First-principles data

1. SrZrS2F2 in P4mm, #99: SevenNet-0 (machine-learned potential) (remark: without LO-TO splitting) highest-frequency Γ mode without LO–TO splitting 408 1/cm
2. TiMoCr2 in Fm-3m: PBE (remark: without LO-TO splitting) highest-frequency Γ mode without LO–TO splitting 304 1/cm
3. PbF2 (lead fluoride) in P4_12_12, #92, at the lattice parameters of SnF2: PBEsol (remark: without LO-TO splitting) highest-frequency Γ mode without LO–TO splitting 364 1/cm [experimental value: unstrained PbF2 (Fm-3m): highest zone-centre phonon 257 cm⁻¹ (300 K, Raman scattering)]
4. ordered Cd0.5Zn0.5Se0.75Te0.25 in Pmm2, #25, +2.4% [001]/[010] shear strain: PET-MAD-S 1.6 (machine-learned potential) (remark: without LO-TO splitting) highest-frequency Γ mode without LO–TO splitting 207 1/cm
5. B2NP in P3m1, #156: r2SCAN (remark: without LO-TO splitting) highest-frequency Γ mode without LO–TO splitting 970 1/cm
6. ordered Sn0.25Si0.5Ge0.25O2 in C2, #5, +1.2% strain applied along the [010] axis: PET-OMat-S (machine-learned potential) (remark: without LO-TO splitting) highest-frequency Γ mode without LO–TO splitting 1060 1/cm
7. γ-germanium nitride, (001) in-plane biaxial strain of +1.5%: PBEsol (remark: without LO-TO splitting) highest-frequency Γ mode without LO–TO splitting 803 1/cm [experimental value: unstrained Ge3N4 (Fd-3m): highest zone-centre phonon 856 cm⁻¹ (powder, Raman spectroscopy)]
8. Y2ScAlO6 in P4/mmm: MACE-MPA-0 (machine-learned potential) (remark: without LO-TO splitting) highest-frequency Γ mode without LO–TO splitting 807 1/cm
9. InGaAs2 in P3m1, +1.5% biaxial strain in the (11-20) plane: PBEsol (remark: without LO-TO splitting) highest-frequency Γ mode without LO–TO splitting 240 1/cm
10. titanium zirconium molybdenum silicide (TiZrMoSi6) in P2, #3: PET-MAD-S 1.6 (machine-learned potential) (remark: without LO-TO splitting) highest-frequency Γ mode without LO–TO splitting 391 1/cm
11. SnGeC14 in P-4m2, +1% biaxial strain in the (001) plane: PBE (remark: without LO-TO splitting) highest-frequency Γ mode without LO–TO splitting 1171 1/cm
12. titanium tantalum vanadium carbide (Ti2TaVC4) in C2/m, #12: GFN1-xTB (tight binding) (remark: without LO-TO splitting) highest-frequency Γ mode without LO–TO splitting 754 1/cm
13. scandium bismuth iron oxide (ScBi2FeO6) in R3, #146, (0001) in-plane biaxial strain of +1.5%: PBEsol (remark: not the ground state; without LO-TO splitting) highest-frequency Γ mode without LO–TO splitting 615 1/cm
14. ordered InSe0.75S0.25 in P3m1, #156: PET-OMAD-S+D3(BJ) (machine-learned potential) (remark: without LO-TO splitting) highest-frequency Γ mode without LO–TO splitting 270 1/cm
15. rock salt scandium antimonide: LDA (remark: without LO-TO splitting) highest-frequency Γ mode without LO–TO splitting 225 1/cm
16. gallium nitride (Ga4N) in Pm-3m, #221: PET-OMat-S (machine-learned potential) (remark: without LO-TO splitting) highest-frequency Γ mode without LO–TO splitting 204 1/cm